{"formula": "monoclinic BiTlLi₄O₆", "sg": "C2, monoclinic", "xc": "r2SCAN meta-GGA", "remark": "no self-trapped carrier was found", "self-trapping energy EST for electrons [eV]": 0.00}
{"formula": "hexagonal ordered Cs₀.₅Rb₁.₅MgVF₆", "sg": "P6₃/mmc, hexagonal", "xc": "r2SCAN+U", "modulus of elasticity in shear [GPa]": 20, "Young modulus [GPa]": 51}
{"formula": "Sc2AlSiSe4", "sg": "P-3m1", "xc": "HSE06 hybrid DFT", "calculated Eg (direct) [eV]": 1.58, "calculated band gap with SOC [eV]": 0.95, "density [g/cm^3]": 3.70, "energy above the lowest-energy combination of other phases [meV per atom]": 40}
{"formula": "orthorhombic ZnYKTe₃", "sg": "Cmcm, orthorhombic", "xc": "r2SCAN+rVV10", "ΔHf [eV atom⁻¹]": -1.3}
{"formula": "cubic Sn₂Ru₂Lu₃Dy₅", "sg": "F-43m, cubic", "xc": "r2SCAN meta-GGA", "incompressibility [GPa]": 69}
{"formula": "monoclinic SnCdAg₂Se₂S₂", "sg": "Pc, monoclinic", "xc": "r2SCAN+rVV10", "incompressibility [GPa]": 52}
{"formula": "orthorhombic BiLi₂Cs", "sg": "Pmmn, orthorhombic", "xc": "r2SCAN+rVV10", "modulus of elasticity in shear [GPa]": 10, "Young modulus [GPa]": 24}
{"formula": "orthorhombic HfK₂O₃", "sg": "Immm, orthorhombic", "xc": "r2SCAN+rVV10", "net magnetic moment μ [Bohr magnetons per atom]": 0.0}
{"formula": "rhombohedral Hf₂CdCaO₆", "sg": "R-3, rhombohedral", "xc": "r2SCAN meta-GGA", "incompressibility [GPa]": 149}
{"formula": "Ni3Sn-type Al₃La", "sg": "P6₃/mmc, hexagonal", "case": "elements: metals", "xc": "r2SCAN meta-GGA", "lowest E_f (antisite pair) [eV]": 3.78}
{"formula": "tetragonal AgBa₄LiNa₂Te₄F₄", "sg": "P-4m2, tetragonal", "xc": "r2SCAN+rVV10", "volume [Å³ per atom]": 25}
{"formula": "tetragonal ordered In₀.₅Al₀.₅P", "sg": "P4₁2₁2, tetragonal", "xc": "r2SCAN+rVV10", "modulus of elasticity in shear [GPa]": 23, "Young modulus [GPa]": 62}
{"formula": "cubic Pd₆Ca₂B", "sg": "Fm-3m, cubic", "case": "(331) surface plane", "xc": "GGA-PBEsol", "surface energy per unit area [J/m²]": 1.6}
{"formula": "Mo4N3", "sg": "I4/mmm", "xc": "GGA-PBEsol", "volume [Å³ per atom]": 11}
{"formula": "orthorhombic TaAuS₃", "sg": "Cmcm, orthorhombic", "xc": "HSE06 with spin-orbit coupling", "HSE06 direct–fundamental gap difference including SOC [eV]": 0.28, "decrease in the HSE06 bandgap on including SOC [eV]": -0.01}
{"formula": "RaSi3O7", "sg": "P21", "xc": "derived from the study of a defect (r2SCAN, against HSE06's band edges), and from the study of self-trapping (r2SCAN, with the carrier's self-interaction removed)", "energy cost of replacing a hole with a proton [eV]": -1.47}
{"formula": "tetragonal Ca₃SiO₅", "sg": "P4/ncc, tetragonal", "xc": "r2SCAN meta-GGA", "density [g/cm^3]": 3.19, "energy above the lowest-energy combination of other phases [meV per atom]": 17, "atomisation energy per atom [eV atom⁻¹]": 6.07, "observed": "Ca3SiO5 (hatrurite, R3m): density 3.139 g/cm³ (298 K)"}
{"formula": "cubic Pt₉Ir₃Er₄", "sg": "Pm-3m, cubic", "xc": "r2SCAN meta-GGA", "density [g/cm^3]": 18.77, "energy above the lowest-energy combination of other phases [meV per atom]": 52, "DOS at the Fermi level [per eV per atom]": 0.71}
{"formula": "CsInF3", "sg": "Fm-3m", "xc": "r2SCAN+rVV10", "density [g/cm^3]": 5.00, "energy above the lowest-energy combination of other phases [meV per atom]": 49, "atomisation energy per atom [eV atom⁻¹]": 3.96}
{"formula": "tetragonal Tl₄SeCl₂", "sg": "I-42d, tetragonal", "xc": "G0W0 with spin-orbit coupling", "calculated energy band gap [eV]": 1.9}
{"formula": "rhombohedral CaFeTiP₃O₁₂", "sg": "R3c, rhombohedral", "xc": "HSE06 (on a learned potential's structures, which DFT didn't relax again where its forces were small, with any size correction from that potential's own relaxations, and in HSE06's lattice)", "energy barrier for interstitial hydrogen migration in three dimensions with the HSE06 hybrid functional [eV]": 0.96}
{"formula": "MgPt", "sg": "P63/mmc", "xc": "r2SCAN meta-GGA", "ΔHf [eV atom⁻¹]": -0.8, "observed": "MgPt (P213): formation enthalpy -157 kJ/mol (give or take 0.022, at 298 K, by solution calorimetry)"}
{"formula": "Nb5Pd4Au6", "sg": "P42/n", "case": "(110) surface", "xc": "r2SCAN meta-GGA", "surface energy per unit area [J/m²]": 1.8}
{"formula": "orthorhombic AlZnMg₆SbTe₇", "sg": "Pmn2₁, orthorhombic", "xc": "HSE06 with spin-orbit coupling where it matters, averaged at 300 K, over all directions", "average hole effective mass (HSE06) [m_0]": 0.52}